[LC-ωPBE] NiAs-type magnesium telluride (P63/mmc), under uniaxial strain of -1% in the [11-20] direction: theoretical band gap = 5.84 eV [lab value: unstrained MgTe (F-43m): band gap = 3.67 eV (2 K)]
[r2SCAN-L] AlGa2Sb3 (F222): theoretical band gap = 0.00 eV
[LDA] Mo2ReSSe5 (Cm): theoretical band gap = 0.00 eV
[HSE06] Mg2Zn3S2Se3 (Imm2): theoretical band gap = 2.98 eV
[PBEsol0] chalcopyrite LiInTe2 (I-42d): theoretical band gap = 2.77 eV [lab value: band gap = 1.5 eV (tetragonal, direct)]
[HSE06+D3] carbon bisulfide (Pnma), at 1.5 gigapascals: theoretical band gap = 3.62 eV
[HSE06] Mg2AlBiO6 (R3), +1.6% biaxial strain in the (0001) plane, other dimensions held: theoretical band gap = 3.02 eV
[HSE06] Pd5Pt3 (I-4m2): theoretical band gap = 0.00 eV
[PBEsol] CrIr (P4/mmm), lattice parameters set to VIr values: theoretical band gap = 0.00 eV
[HSE06] tetragonal perovskite strontium zirconium oxide: theoretical band gap = 5.24 eV
[vdW-DF] Hg4ZnSeTe4 (I-4m2), -1% biaxial strain in the (001) plane: theoretical band gap = 0.00 eV
[HSE06] scheelite-type scandium orthovanadate, +0.5% (001) biaxial strain: theoretical band gap = 4.07 eV [lab value: unstrained ScVO4 (I41/amd): optical gap = 3.49 eV (77 K, lowest band of the luminescence excitation spectrum)]
[rVV10] C4H12F4O2S2Pb2 (P-1), at 4.5 gigapascals: theoretical band gap = 3.57 eV
[HSE06] CoMo5Ti2 (Pmmm), under uniaxial strain of +3% in the [100] direction: theoretical band gap = 0.00 eV
[HSE06] beta-tungsten diphosphide, [001]–[100] shear strain: +2.25%: theoretical band gap = 0.00 eV [lab value: unstrained WP2 (Cmc21): band gap = 0 eV (a metal, no gap)]
[GW (G0W0@PBE)] HgMgS3Zn (P3m1): theoretical band gap = 1.58 eV
[LDA] Bi2CdK2Rb2 (R-3m), +2% (10-10) biaxial strain: theoretical band gap = 0.18 eV
[HSE06] Ge2Ni6Si (P-62m): theoretical band gap = 0.00 eV
[r2SCAN0] GaNb2O8Sc (P-1), +3% (010) biaxial strain: theoretical band gap = 5.60 eV
[HSE06+D3] C2H6Hg (P21/c): theoretical band gap = 5.34 eV
[PBE0] C2N2O3 (Pnma): theoretical band gap = 5.06 eV
[mBJ] As2Ge3Sb (C2/m): theoretical band gap = 0.54 eV
[rev-vdW-DF2] zirconium disulphide (P63mc), (0001)-plane biaxial strain: +1%, cell clamped out of plane: theoretical band gap = 0.93 eV [lab value: unstrained ZrS2 (phase not stated): band gap = 1.68 eV (single crystal, 298 K, indirect, E perpendicular to c, optical transmission)]
[r2SCAN0] AsCsKNa (P-3m1): theoretical band gap = 1.71 eV